DFT results

When MgSiO3 in Pbcn is calculated with DFT-PBE, the theoretical energy band gap is 4.62 eV. When MgSiO3 (enstatite, Pbca) is measured, the band gap is 8.8 eV (300 K, normal-incidence specular reflectance). When SnCdSeTe in P3m1, no. 156 is calculated with DFT-PBEsol, the mean atomic volume is 32.5 Å³/atom. We ran PET-OMat-S (machine-learned potential) on WHfO5 in Pmn21, no. 31 (remark: without LO-TO splitting) and found that its ω_max(Γ) is 921 cm⁻¹. When MoHfLi2O6 in R3, no. 146 is calculated with PET-OMAD-S (machine-learned potential), the mean atomic volume is 10.5 Å³/atom. We ran SevenNet-0 (machine-learned potential) on Pt3Fe in P4/mmm, no. 123 (+1.6% axial strain in the [001] direction) and found that its E_strained − E_unstrained is 1.203 meV/atom and its tension-positive uniaxial stress is 1.724 GPa. We ran DFT-PBE on TaSi5C6 in P3m1, no. 156 (+1% (0001) biaxial strain) and found that its strain perpendicular to the (0001) plane is -0.311 %. We ran CHGNet 0.3.0 (machine-learned potential) on ZrSrO3 in Imma, no. 74 and found that its mean atomic volume is 14.4 Å³/atom. In experiments on ZrSrO3 (Pnma), the volume is 13.79 Å³/atom (diffraction). When TiLi2SiO5 in P4/nmm, no. 129 (+1.5% (001) biaxial strain) is calculated with PET-OMat-S (machine-learned potential), the E_strained − E_unstrained is 2.906 meV/atom and the mean in-plane stress (negative in compression) is 2.985 GPa. We ran PET-OMat-S (machine-learned potential) on AlLa3 in Pm-3m, no. 221 and found that its mean atomic volume is 30.8 Å³/atom. We ran PET-OMAD-S+D3(BJ) (machine-learned potential) on In2NCl in R3m and found that its lowest ω_opt(Γ) (< 0 if imaginary) is -33.33 cm⁻¹. When ReO3-type FeF3 in Pm-3m, no. 221 is calculated with PET-OMat-S (machine-learned potential), the mean atomic volume is 14.9 Å³/atom. Experimentally, FeF3 (R-3c) has a volume of 12.98 Å³/atom (diffraction). We ran DFT-r2SCAN on Pb2SSe in R-3m, no. 166 and found that its ρ is 7.778 g cm⁻³, its average nearest-neighbor distance is 3.020 Å, its unit-cell edge length a is 4.297 Å, its unit-cell parameter c is 21.04 Å and its avg. NN distance at the Pb site (6 neighbors) is 3.039 Å. When MnGa in Pm-3m, no. 221 is calculated with DFT-PBE (remark: not the ground state), the theoretical energy band gap is 0.00 eV. When SnPb3SSe2Te in Fmm2 is calculated with DFT-PBE (remark: doubtful: it includes the strain energy of another functional's geometry), the ΔE_f is -0.45 eV/atom. When Ni3Sn in Fm-3m is calculated with DFT-PBEsol, the ρ is 9.799 g cm⁻³, the average nearest-neighbor distance is 2.532 Å, the unit-cell edge length a is 5.846 Å and the avg. NN distance at the Ni site (8 neighbors) is 2.532 Å. Measurements on it find a = 5.98 Å (Fe3Al type (D0_3)). When KLaBiTaO6 in P4mm is calculated with HSE06@PBE, the theoretical energy band gap is 2.99 eV. We ran GFN1-xTB (tight binding) on In6P5As in Pm, no. 6 (+2% (001) biaxial strain) and found that its E_strained − E_unstrained is 7.004 meV/atom and its mean in-plane stress (negative in compression) is 2.135 GPa. We ran DFT-PBEsol on PdCo6 in P-3m1, no. 164 (+1.5% (0001) biaxial strain) (remark: doubtful) and found that its density of electronic states g(E) within roughly 0.4 eV on either side of the Fermi level is 0.979 states/eV per atom and its degree of spin polarisation around E_F is -55.92 %. We ran DFT-PBE on YInSi2O7 in C2 and found that its conduction-band effective mass is 0.47 m₀. We ran PET-OMAD-S+D3(BJ) (machine-learned potential) on 1T-HfSe2 in P-3m1 and found that its compression modulus is 43 GPa. We ran DFT-PBE on a sheet of InCl3 and found that its conduction-band effective mass is 0.82 m₀. We ran DFT-PBE on hawleyite (CdS) (+0.75% (111) biaxial strain) (remark: without LO-TO splitting) and found that its ω_max(Γ) is 213 cm⁻¹. In the lab, CdS (F-43m) shows a highest zone-centre phonon of 246 cm⁻¹ (film, 4.1 nm, 100 K, in situ resonant Raman). We ran CHGNet 0.3.0 (machine-learned potential) on Sn4Ag6CdLi5 in Fmm2, no. 42 (-3% axial strain in the [001] direction) and found that its mean atomic volume is 18.8 Å³/atom. When Se in P3121, no. 152 is calculated with DFT (LDA), the compression modulus is 40 GPa. As measured, Se (phase not stated) has a bulk modulus of 9.1 GPa (measurement temperature between 1 and 300 K). When MoNbN2Br2 in P-6m2, no. 187 is calculated with PET-OMat-S (machine-learned potential), the mean atomic volume is 16.5 Å³/atom. When an isolated sheet of InSb3Te6 is calculated with HSE06@PBE (remark: doubtful), the EA is 4.47 eV. We ran DFT-PBE on Fe3GaO6 in R3 (+1% biaxial strain in the (0001) plane, other dimensions held) and found that its average nearest-neighbor distance is 1.950 Å, its shortest bond length from Fe to its first coordination sphere is 1.939 Å and its longest Fe bond length in the first coordination shell is 2.184 Å. We ran DFT-r2SCAN on GaSb in Pa-3 (at 2 GPa) and found that its mean atomic volume is 25.6 Å³/atom. When SnHf3S8 in P2/m, no. 10 is calculated with PBE+D3(BJ), the direction-averaged hole mass m_h (harmonic mean) is 0.649 m₀. When Co2NiSi6 in C2/m (C2/m order) is calculated with DFT-r2SCAN, the density of electronic states g(E) within roughly 0.4 eV on either side of the Fermi level is 0.217 states/eV per atom. When an isolated sheet of VAsCl is calculated with DFT-PBE, the theoretical energy band gap is 0.00 eV. We ran DFT-PBE on NaCl-type LaS and found that its C44 is 23.54 GPa, its Hill-averaged Poisson ratio is 0.285, its longitudinal sound velocity v_l (polycrystalline) is 4.915 km/s, its S-wave velocity of the polycrystalline material is 2.693 km/s and its elastic Debye temperature θ_D is 304.1 K. Experiment gives it a Debye temperature of 276 K (NaCl type, calorimetric, from specific heat at helium temperatures).